Calculated properties

crystal & symmetry & system & theory & result & expt. \\
\hline
LaSnBi & Cmcm, #63 & - & r2SCAN meta-GGA & shear modulus 33 GPa; Young's modulus 82 GPa & - \\
nickel(II) niobate & P4₂/mnm, #136 & - & r2SCAN meta-GGA & volume 11.3 Å³ per atom & NiNb2O6 (Pbcn): volume 11.16 Å³/atom (diffraction) \\
powellite (calcium molybdenum oxide) & - & (001) surface plane & r2SCAN meta-GGA & ionization potential 7.74 eV & - \\
MgPd₄Au₄ & I4/mmm, #139 & (301) surface plane & r2SCAN meta-GGA & work function 4.94 eV & - \\